niobium vanadium phosphide Nb<sub>3</sub>VP<sub>4</sub> (space group No. 156) by PBEsol → mean atomic volume 15.2 Å³/atom
ordered Na<sub>2</sub>S<sub>0.5</sub>Se<sub>0.5</sub> (space group No. 123) by MS2 → mean atomic volume 24.3 Å³/atom
HfMoS<sub>3</sub>Te (space group No. 156), pressurized to 4 GPa by HSE06+D3(BJ) → mean atomic volume 18.5 Å³/atom
hafnium tantalum nitride HfTa<sub>2</sub>N (space group No. 129) by vdW-DF → mean atomic volume 15.7 Å³/atom
thallium bismuth telluride TlBiTe<sub>2</sub> (space group No. 160) by LDA → mean atomic volume 33.6 Å³/atom
ordered Sn<sub>0.375</sub>Ge<sub>0.625</sub> (space group No. 25) by SevenNet-l3i5 (machine-learned potential) → mean atomic volume 27.8 Å³/atom
sodium iridium telluride NaIrTe<sub>2</sub> (space group No. 164) by PBEsol → mean atomic volume 24.9 Å³/atom
ordered Sn<sub>0.4</sub>Ge<sub>0.6</sub> (space group No. 160) by r2SCAN → mean atomic volume 27.6 Å³/atom
NaLuO2 (space group P63/mmc), +1% uniaxial strain along [1-100] by r²SCAN+rVV10 → mean atomic volume 13.1 Å³/atom
magnesium rhodium antimonide MgRhSb (space group No. 216) by HISS → mean atomic volume 19.5 Å³/atom
ordered HgS<sub>0.4</sub>Se<sub>0.4</sub>Te<sub>0.2</sub> (space group No. 160) by r²SCAN+rVV10 → mean atomic volume 28.7 Å³/atom
Cd<sub>2</sub>SnS<sub>2</sub>Te (space group No. 156) by HSE06 → mean atomic volume 31.6 Å³/atom
Pt (space group R-3m) by r²SCAN+D3(BJ) → mean atomic volume 15.1 Å³/atom; vs experimental value: Pt (Fm-3m): volume = 15.08 Å³/atom (diffraction)
ordered Hf<sub>0.5</sub>Ti<sub>0.5</sub>SnC<sub>2</sub> (space group No. 156) by r2SCAN → mean atomic volume 15.3 Å³/atom
MgGeO<sub>3</sub> (space group No. 11) by HSE06+D3 → mean atomic volume 12.1 Å³/atom; vs experimental value: MgGeO3 (C2/c): volume = 10.88 Å³/atom (293 K, diffraction)
W-Hg compound W<sub>8</sub>Hg (space group No. 139) by r²SCAN+SOC → mean atomic volume 16.4 Å³/atom
RuRh3 (space group Pm-3m) by PET-OMAD-S (machine-learned potential) → mean atomic volume 13.4 Å³/atom
platinum zirconium fluoride PtZrF<sub>6</sub> (space group No. 148) by SevenNet-0 (machine-learned potential) (remark: doubtful: it relaxed to a cell whose proportions differ from the given one's by over 8%) → mean atomic volume 15.9 Å³/atom
tungsten vanadium nitride WV<sub>3</sub>N<sub>4</sub> (space group No. 35) by PET-OMat-S (machine-learned potential) → mean atomic volume 9.1 Å³/atom
CsClF6 (space group R-3m), -1% uniaxial strain along [11-20] by HISS → mean atomic volume 18.9 Å³/atom
mercury tin lead sulfide Hg<sub>4</sub>SnPb<sub>3</sub>S<sub>4</sub> (space group No. 156) by HSE12s (remark: doubtful: it relaxed to a cell whose proportions differ from the given one's by over 8%) → mean atomic volume 29.4 Å³/atom
La-Ga-Zn compound LaGa<sub>6</sub>Zn (space group No. 123) by r2SCAN → mean atomic volume 19.4 Å³/atom
ordered AlP<sub>0.5</sub>As<sub>0.375</sub>Sb<sub>0.125</sub> (space group No. 156) by GFN1-xTB (tight binding) → mean atomic volume 21.9 Å³/atom
Heusler MnCo2Si (space group Fm-3m), +3% biaxial strain in the (110) plane by r2SCAN → mean atomic volume 11.3 Å³/atom; vs experimental value: unstrained MnCo2Si (Fm-3m): volume = 11.09 Å³/atom (diffraction)